DFT results

According to r2SCAN+rVV10, a (1 0 1)-oriented surface of ThCr2Si2-type Pd2BaAs2 has a work function of 4.5 eV.
According to PBEsol, Lu2Ba3O5Se [P4/mmm] has a theoretical least direct gap of 2.56 eV.
According to r2SCAN+rVV10, Zn2GeSe4 [I-42m] has an energy of formation of -0.6 eV/atom.
At the r2SCAN level, CaSi2 [I41/amd] shows an energy of formation of -0.4 eV/atom. When CaSi2 (R-3m) is measured, the formation enthalpy is -151.04 kJ/mol, or -0.52181 eV/atom.
At the r2SCAN level, PdNiNd2 [Pnma] shows an energy of formation of -0.5 eV/atom.
According to our DFT code (r2SCAN), SnSe with 10^18.8 sodium dopant atoms per cubic centimetre, synthesized at 300 °C with the anion share set to 1 has a log10 of the holes per cm³ of 19.40 and a supersaturation of -0.214 eV.
At the r2SCAN level, BaTa2O3(AsO4)2 [Cm] shows a net moment of 0.0 μB/atom.
According to r2SCAN+rVV10, β-SrBr2 [Fm-3m] has a net moment of 0.0 μB/atom.
According to r2SCAN+rVV10, a (10-14)-oriented surface of LuLaSb2 [R-3m] has a surface energy of 0.7 J/m2.
According to rev-vdW-DF2, matlockite-type BaIF has a net moment of 0.0 μB/atom.
At the PBE level, C15 W2Hf shows an energy of formation of -0.2 eV/atom.
At the PBE level, a (0 1 0)-oriented surface of Au5Ba4Cs [Cmcm] shows a work function of 2.0 eV.
According to r2SCAN, Na2CdS2 [P-3m1] has a volume of 21 Å³/atom.
According to r2SCAN, ordered K0.2Na0.8Cl [R-3m] has an energy of formation of -2.1 eV/atom.
According to HSE06, ErHS [P4/nmm] (remark: 4f levels left out) has a theoretical least direct gap of 0.94 eV.
At the r2SCAN level, Ti5SbTe2 [I4/mcm] shows a theoretical band gap of 0.0 eV.
According to RPBE, a (1 1 2)-oriented surface of Zn2PdMg [I4/mmm] has an adsorption energy of H by RPBE of 0.03 eV, an adsorption energy of CO by RPBE of -0.45 eV and an adsorption energy of H less that of CO by RPBE of 0.49 eV.
At the r2SCAN+rVV10 level, defect chalcopyrite Al2CdSe4 shows a volume of 26 Å³/atom. In the lab, it shows a volume of 25.20 Å³/atom (diffraction).
At the VASP (PBEsol) level, Si-doped GaAs (1×10¹³ cm⁻³) under +0.3% strain (remark: the next with an even envelope) shows a splitting to the next level of 9.90 meV.
At the r2SCAN level, KLi2Sb [P63/mmc] shows a net moment of 0.0 μB/atom.
At the r2SCAN level, MoLuO4Cl [P-1] shows a volume of 17 Å³/atom.
At the r2SCAN+rVV10 level, Bi2Ba4Te [I-42d] shows a theoretical band gap of 1.2 eV.
According to HSE06, BeMgNa2H6 [Fm-3m] has a theoretical band gap of 2.8 eV.
At the r2SCAN level, vaterite-type YBO3 [C2/c] shows a volume of 11 Å³/atom. In experiments on YBO3 (Cmcm), the volume is 10.89 Å³/atom (diffraction).